formula; symmetry; system; theory; result; experiment
RhW31; Fm-3m, No. 225; -; DFT (r2SCAN); formation enthalpy 0.03 eV/atom; -
ilmenite-type cobalt titanate; -; -; DFT (r2SCAN); average volume per atom 10.2 Å³/atom; volume 10.31 Å³/atom (diffraction)
Ca7Zr8SnB16O48; R-3, No. 148; -; PBE0; magnetic moment 0.00 μB per atom; -
Ba5Ge2N6; C2/c, No. 15; antimony substitutional on germanium; the study of a defect (r2SCAN, against HSE06's band edges); "formation energy of the defect with the Fermi level at mid-gap, under growth conditions that favour it 2.99 eV; defect formation energy E_f (most stable site, E_F at mid-gap, growth conditions favoring the defect) 2.99 eV"; -
Rh2Si; I4/mcm, No. 140; (112) facet; DFT (r2SCAN); surface formation energy 1.92 J m⁻²; -
Pd5Hf; Cmmm, No. 65; -; r2SCAN+rVV10; "elongation of the equilibrium crystal habit 1.01; flatness of the Wulff construction 1.16; average surface energy of the equilibrium crystal shape 2.068 J m⁻²; formation energy of a 5-nanometer particle -0.394 eV/atom; sphericity of the equilibrium crystal shape 0.94"; -
Nb2SmN4; Cmcm, No. 63; neutral nitrogen vacancy, N-rich; DFT (r2SCAN); formation energy E_f 2.32 eV; -
Gd5Si2BO13; Pm, No. 6; neutral oxygen vacancy, O-rich; DFT (r2SCAN); formation energy E_f 6.61 eV; -
ZnNi9O10; P-1; -; hybrid DFT (HSE06); magnetic moment 0.10 μB per atom; -
Mg4Cd12Te15Se; R3m; (11-20) surface; DFT (r2SCAN); surface formation energy 0.30 J m⁻²; -
Fe3Ge; Pm-3m, No. 221; -; DFT (r2SCAN); "density 8.11 g cm⁻³; decomposition energy ΔE_d (compound minus competing phases) -17 meV atom⁻¹; cohesive energy E_c 4.54 eV/atom; electronic density of states at the Fermi level N(E_F) 0.35 per eV per atom"; -
HfTi3N; C2/m; (10-1) surface; DFT (r2SCAN); molecular H2O adsorption energy (DFT, r2SCAN) -1.24 eV; -